First-principles data

GGA-PBEsol predicts that ZnCdLi₂P₂ (R3m, no. 160) ((0001)-plane biaxial strain: -2%) has an E(ε) − E(0) of 6.527 meV per atom and a mean biaxial stress (tension positive) of -3.115 GPa.
PET-OMat-S (machine-learned potential) gives GaMo₂C MAX phase ((11-20)-plane biaxial strain: -1.2%) a V/N of 13 Å³ per atom.
PBE+D3(BJ) gives SeS2 (C2) (C2 order with 33% unlike pairs) a V/N of 24 Å³ per atom.
GGA-PBEsol gives RhRu₃ (Pmm2, no. 25) a ΔEf of 0.0 eV per atom.
GGA-PBEsol gives TaWMo2N4 (P3m1) (-1% uniaxial strain along [0001]) a density of states within about 0.4 eV of the Fermi energy of 0.403 states/eV per atom, an E(ε) − E(0) of 2.405 meV per atom and a uniaxial stress (+ tensile, − compressive) of -7.384 GPa.
r²SCAN gives VNb₂TaO₁₀ (Pm, no. 6) (-1% [010] uniaxial strain) a first-shell V bond distance (max.) of 2.032 Å and an average transverse strain of 0.308 %.
AM05 predicts that Mn₂S₃ (manganese(III) sulfide) (R-3c, no. 167) has a density of states within about 0.2 eV of the Fermi energy of 0.580 states/eV per atom and a largest local spin magnetic moment μ_spin of 2.139 μ_B.
GGA-PBEsol predicts that HfZr2TiN4 (Pmm2) (-1% biaxial strain in the (001) plane) has a density of states within about 0.2 eV of the Fermi energy of 0.261 states/eV per atom, an E(ε) − E(0) of 4.329 meV per atom and a mean biaxial stress (tension positive) of -6.195 GPa.
r2SCAN+D3(BJ) gives MgS (P63mc) (remark: without LO-TO splitting) a top zone-centre optical mode of 426 cm⁻¹. Experimentally, MgS (Fm-3m) has a highest zone-centre phonon of 240 cm⁻¹ (infrared spectroscopy).
rev-vdW-DF2 gives TaScN₂ (P6₃/mmc, no. 194) (under +1.5% shear between [11-20] and [0001]) a density of states within about 0.2 eV of the Fermi energy of 0.016 states/eV per atom.
PET-OMat-S (machine-learned potential) predicts that Ge₃Hf₃N₈ (Pm, no. 6) has a ΔEf of -0.7 eV per atom.
SevenNet-0 (machine-learned potential) predicts that WTi₃Ge₈ (Amm2, no. 38) (remark: doubtful: it relaxed to a cell whose proportions differ from the given one's by over 8%) has a V/N of 16 Å³ per atom.
SCAN gives ZnSnO2 (P4/nmm) a me* of 0.36 m_0.
rSCAN gives a 2D slab of Sc₃BiSe₃Te₃ a theoretical Eg^dir of 1.504 eV.
PET-OMAD-S (machine-learned potential) gives NbWCN (P-6m2, no. 187) a ΔEf of -0.4 eV per atom.
GGA-PBEsol predicts that Tl₃SbS₃ (R3m, no. 160) (+1.5% [11-20] uniaxial strain) has a V/N of 27 Å³ per atom.
GGA-PBEsol predicts that θ-tantalum nitride has a V/N of 11 Å³ per atom. Measurements on TaN (P-6m2) find a volume of 10.78 Å³/atom (diffraction).
GGA-PBEsol predicts that CsFeS2 (Immm) (+1.5% biaxial strain in the (001) plane) has a largest local spin magnetic moment μ_spin of 2.782 μ_B.
optB88-vdW gives a 2D slab of GeSb₂SeTe₃ (in-plane εxx = εyy = +2%) an E(ε) − E(0) of 5.831 meV per atom and an average in-plane stress σ2D (+ tensile, − compressive) of 1.988 N/m.
MS2 gives TiHgO₂Cl₂ (Pmm2, no. 25) (remark: doubtful: it includes the strain energy of another functional's geometry) a ΔEf of -1.7 eV per atom.
PET-OMat-S (machine-learned potential) gives Zr₅HfO₆ (P-6, no. 174) (remark: without LO-TO splitting) a top zone-centre optical mode of 545 cm⁻¹.
GGA-PBE gives NbTaAl₂O₈ (Cm, no. 8) ((001)-plane biaxial strain: -2%) a V/N of 12 Å³ per atom.
r²SCAN predicts that ordered HgS₀.₅Se₀.₅ (P3m1, no. 156) ((0001)-plane biaxial strain: +1.2%) has a V/N of 28 Å³ per atom.
GW (G₀W₀@PBE) predicts that Mg2PBr (R3m) (-2% biaxial strain in the (11-20) plane) has a theoretical Eg^dir of 1.245 eV.